Calculated properties

Formula  Symmetry  System  Functional  Remark  Result  measured
InGaAl2O6  R3  uniaxial strain ε = +2.4% along [0001]  DFT (PBEsol)  -  lattice constant a 4.999 Å; lattice constant c 13.66 Å; density 5.637 g/cm³; mean distance to the nearest neighbour 1.916 Å; shortest distance from In to its first shell of neighbours 2.079 Å; longest distance from In to its first shell of neighbours 2.285 Å  -
Fe2Co2Pd3Ni  P2/m  +1.6% isotropic strain within the (001) plane  DFT (r2SCAN)  -  density of states within about 0.2 eV of the Fermi level 0.667 states/eV per atom; spin polarisation near the Fermi level -61.62 %; largest spin moment on one atom 3.244 μB  -
Y2Ge2O5  P-3m1  -  r²SCAN+rVV10  -  calculated smallest direct gap 1.073 eV  -
Pb2ZrNbO6  R3m  -  MACE-MPA-0 (machine-learned potential)  -  energy of formation -2.34 eV per atom  -
SrCuP  P6_3/mmc  -  DFT (PBE)  -  lattice constant a 4.133 Å; lattice constant c 8.557 Å; density 4.780 g/cm³; mean distance to the nearest neighbour 2.659 Å  a = 4.146, c = 8.376 Å (X-ray diffraction)
Co2Ag2In3Al3  Pm  -3% isotropic strain within the (001) plane  PET-OMat-S (machine-learned potential)  -  energy relative to the unstrained cell 11.91 meV/atom; mean in-plane stress, positive in tension -2.523 GPa  -
YScV2Si4S4  I4mm  +2.4% biaxial strain in the (001) plane  DFT (r2SCAN)  -  density of states within about 0.4 eV of the Fermi level 0.443 states/eV per atom; energy relative to the unstrained cell 13.23 meV/atom; mean in-plane stress, positive in tension 5.438 GPa  -
CsRbSn2Br6  P4/mmm  -  DFT (PBE)  -  energy of formation -1.30 eV per atom  -
Ta2WPtSi4  Pm  uniaxial strain ε = -1.5% along [010]  PET-OMAD-S (machine-learned potential)  -  energy relative to the unstrained cell 1.282 meV/atom; uniaxial stress, positive in tension -1.899 GPa  -
GaAlN2  P3m1  uniaxial strain ε = +0.5% along [1-100]  PW91  -  calculated smallest direct gap 2.890 eV  -
Ag4CuNiSn2  Pm  -2.4% isotropic strain within the (001) plane  DFT (PBE)  -  longest distance from Ni to its first shell of neighbours 3.321 Å; strain normal to the (001) plane 4.190 %  -
In6WSSe4  -  sheet  PBE+D3(BJ)  doubtful: a label or description may not fit the structure that was computed  energy of formation -0.04 eV per atom  -